r2SCAN meta-GGA gives MgPt2Ga (space group P4/mmm) a formation energy from the elements of -0.81 eV/atom.

r2SCAN meta-GGA predicts that ZrLa2MgO (space group P4/mmm, tetragonal) has a unit cell dimension a of 5.314 angstrom, a c lattice constant of 4.287 angstrom, a ρ_calc of 5.614 g/cc, an avg. NN distance r_NN of 2.603 angstrom and an average distance d_avg from La to the 2 nearest atoms of 2.657 angstrom.

PET-OMAD-S (machine-learned potential) gives ZnMg2O3 (space group Cmc21, orthorhombic) a V/N of 11.9 Å³ per atom.

DFT (PBEsol) predicts that Mn3Ir3CrV (space group P-6m2, hexagonal) (ε_[11-20] = +1%, uniaxial) has a mean ε_trans of -0.277 %.

r2SCAN meta-GGA predicts that stannite-type SnZnCu2S4 (ε_[100] = +3%, uniaxial) (remark: without LO-TO splitting) has a highest Γ-point phonon frequency of 344 cm^-1. Experimentally, unstrained SnZnCu2S4 (I-4) has a highest zone-centre phonon of 352 cm⁻¹ (single crystal, polarised Raman scattering).

DFT-LDA predicts that Pb2SnI6 (space group C2/m) has a theoretical electronic band gap of 1.85 eV.

LDA (VWN) predicts that AuLaMgGe2 (space group I-4m2, tetragonal) has an electronic density of states near the Fermi level (within about 0.2 eV) of 0.533 states/eV per atom.

PET-MAD-S 1.6 (machine-learned potential) predicts that InHf2S (space group R3m, rhombohedral) has a wavenumber of the lowest-lying optical phonon at the Brillouin zone centre (negative if imaginary) of 64.09 cm^-1.

DFT-LDA predicts that Bi2Pd4Zr3As2 (space group I-42m, tetragonal) has a theoretical electronic band gap of 0.31 eV.

r2SCAN meta-GGA gives Mg2HfZr3In6 (space group I4mm) (at 3 GPa) a unit cell dimension a of 4.406 angstrom, a c lattice constant of 26.24 angstrom, a ρ_calc of 7.755 g/cc, an avg. NN distance r_NN of 3.093 angstrom, a minimum first-shell distance around Mg of 3.100 angstrom and a longest center-to-vertex distance in the Mg coordination polyhedron of 3.116 angstrom.

SevenNet-l3i5 (machine-learned potential) gives NbTa2Li3O9 (space group Cmmm, orthorhombic) a formation energy from the elements of -2.49 eV/atom.

HSE06 hybrid DFT predicts that Tl3TeBr (space group C2/m, monoclinic) (under biaxial strain of +3% in the (100) plane) has a V/N of 38.8 Å³ per atom.